First-principles data

When W2IrCo (I4/mmm, No. 139) (in the W2IrRh lattice) is calculated with r2SCAN, the net magnetization is 0.1 Bohr magnetons per atom.
Measurements on unstrained Mn2CoAl (F-43m) find a saturation moment per atom of 0.4875 μB (polycrystal, 5 K, SQUID). We ran WC on Mn2CoAl (F-43m, No. 216) (under uniaxial strain of +1% in the [001] direction, other dimensions fixed) and found that its net magnetization is 1.9 Bohr magnetons per atom.
We ran LDA on Mo2Fe (P-3m1, No. 164) (at p = 2.5 GPa) and found that its net magnetization is 0.6 Bohr magnetons per atom.
We ran vdW-DF-C09 on BaMnSO (P21/m, No. 11) (in the BaCoSO lattice) and found that its net magnetization is 0.0 Bohr magnetons per atom.
We ran PBEsol on HfMnCoRh (F-43m) and found that its net magnetization is 1.2 Bohr magnetons per atom.
When LiNi2IO6 (R3) is calculated with r2SCAN, the net magnetization is 0.0 Bohr magnetons per atom.
When Co2Ni3Ag (P4/mmm) is calculated with rVV10, the net magnetization is 0.9 Bohr magnetons per atom.
We ran PBEsol on LaNiO2 (P4/mmm) (-3% biaxial strain in the (100) plane) and found that its net magnetization is 0.0 Bohr magnetons per atom.
We ran PBEsol+SOC on Mg3Ti4Al (P4/mmm, No. 123) (in the Mg3Sc4Al lattice) (remark: doubtful) and found that its net magnetization is 0.1 Bohr magnetons per atom.
We ran WC on BaSrCaFeO5 (Imm2) (remark: doubtful: the k-mesh, or the interpolation on it, may be too coarse) and found that its net magnetization is 0.3 Bohr magnetons per atom.
We ran WC on ScTiCo4 (F-43m, No. 216) (in the ScHfCo4 lattice) and found that its net magnetization is 0.4 Bohr magnetons per atom.
We ran PBEsol on Ba2Co3IrCu2 (Pm) and found that its net magnetization is 0.4 Bohr magnetons per atom.
When vacancy-ordered double perovskite Cs2RuBr6 is calculated with PBEsol, the net magnetization is 0.2 Bohr magnetons per atom.
When VIrO4 (Cmmm) is calculated with mBEEF, the net magnetization is 0.1 Bohr magnetons per atom.
We ran LDA on VSe2 (P63/mmc, No. 194) (in the VS2 lattice) and found that its net magnetization is 0.0 Bohr magnetons per atom.
When CuAl2O4 (Fd-3m, No. 227) is calculated with PBEsol, the net magnetization is 0.1 Bohr magnetons per atom.
When AgNi2AlO4 (I-42m, No. 121) is calculated with HSE06, the net magnetization is 0.5 Bohr magnetons per atom.
We ran r2SCAN on Mo5WCo2 (P-4m2, No. 115) and found that its net magnetization is 0.6 Bohr magnetons per atom.
We ran LDA on TaRhCo4 (F-43m, No. 216) and found that its net magnetization is 0.8 Bohr magnetons per atom.
We ran PBEsol on VPbO2 (R-3m) (+2% uniaxial strain along [11-20], other dimensions held) and found that its net magnetization is 0.4 Bohr magnetons per atom.
When TaMnCrS6 (Cm, No. 8) is calculated with r2SCAN+rVV10, the net magnetization is 0.7 Bohr magnetons per atom.
We ran r2SCAN on TaRhNiMn (I-4m2, No. 119) and found that its net magnetization is 0.0 Bohr magnetons per atom.
Experiment gives MnFe2Al (Fm-3m) a saturation moment per atom of 0.33 μB (spontaneous magnetisation). When MnFe2Al (Fm-3m, No. 225) is calculated with LDA (remark: not the ground state), the net magnetization is 0.5 Bohr magnetons per atom.
When BaFe2O6 (P-31m, No. 162) is calculated with r2SCAN (remark: not the ground state), the net magnetization is 0.7 Bohr magnetons per atom.